crystal, space group, case, method, remark, volume per atom [Å3/atom], observed
In4AlPAs4, "Cm, no. 8", -, DFT (PBEsol), -, 26.4, -
BaGeF6, "R-3m, no. 166", +1.6% biaxial strain parallel to (0001), DFT (PBE), -, 15.0, unstrained BaGeF6 (R-3m): volume = 13.63 Å³/atom (diffraction)
CoNiCuAl, "F-43m, no. 216", -, DFT (PBEsol), not the ground state, 11.2, -
Ca2VSeO6, I4/m, -, PBE+U, -, 11.9, -
Ba2Bi, "I4/mmm, no. 139", -1% biaxial strain parallel to (001), PET-OMAD-S (machine-learned potential), -, 42.5, -
PtPd5Ge2Si, "Pm, no. 6", -1% uniaxial strain parallel to [100], DFT (PBE), -, 15.2, -
InGa2Sb3, "I-4m2, no. 119", -, DFT (PBEsol), -, 30.5, -
In2AlP2Sb, "P3m1, no. 156", -, DFT (PBEsol), -, 26.5, -
Hf4WC5, "R-3m, no. 166", -, PET-MAD-S 1.6 (machine-learned potential), -, 12.0, -
Mg3CdZn2O6, "Cm, no. 8", +1% biaxial strain parallel to (001), SevenNet-0 (machine-learned potential), -, 13.1, -
WMo2, Fmmm, -1.5% biaxial strain in the (001) plane, SevenNet-l3i5 (machine-learned potential), -, 15.9, -
MgZn2O3, "P3m1, no. 156", -, PET-OMat-S (machine-learned potential), -, 12.4, -
Ge3C, "P3m1, no. 156", -, r²SCAN+rVV10, -, 17.1, -
AlB3N2As2, "P3m1, no. 156", -, rev-vdW-DF2, -, 12.7, -
α-Fe2O3, -, ferromagnetic (10-10) planes stacked antiferromagnetically, DFT (PBEsol), -, 9.6, Fe2O3 (R-3c): volume = 10.06 Å³/atom (diffraction)
CdHgZnTe3, "P3m1, no. 156", -, PET-OMat-S+D3(BJ) (machine-learned potential), -, 32.6, -
In4PAs2Sb, Amm2, +0.8% uniaxial strain along [010], MACE-MPA-0 (machine-learned potential), -, 30.5, -
Cu3SbS3, "R3c, no. 161", -, DFT (PBEsol), -, 18.0, Cu3SbS3 (I-43m): volume = 19.51 Å³/atom (diffraction)
LuAlSi2O7, "C2/c, no. 15", -, SevenNet-l3i5 (machine-learned potential), -, 11.5, -
ScAu2FeO4, "C2/m, no. 12", -, DFT (PBE), -, 13.5, -
Sn3Se2Te, "P-3m1, no. 164", -, DFT (PBE), -, 29.4, -
LiPSe2, "P4/mmm, no. 123", -, PET-OMat-S (machine-learned potential), -, 18.2, -
SnGeSi6, "R3m, no. 160", -, GFN1-xTB (tight binding), -, 23.2, -
InS, "Fm-3m, no. 225", -, r2SCAN meta-GGA, -, 22.3, InS (Pnnm): volume = 23.29 Å³/atom (diffraction)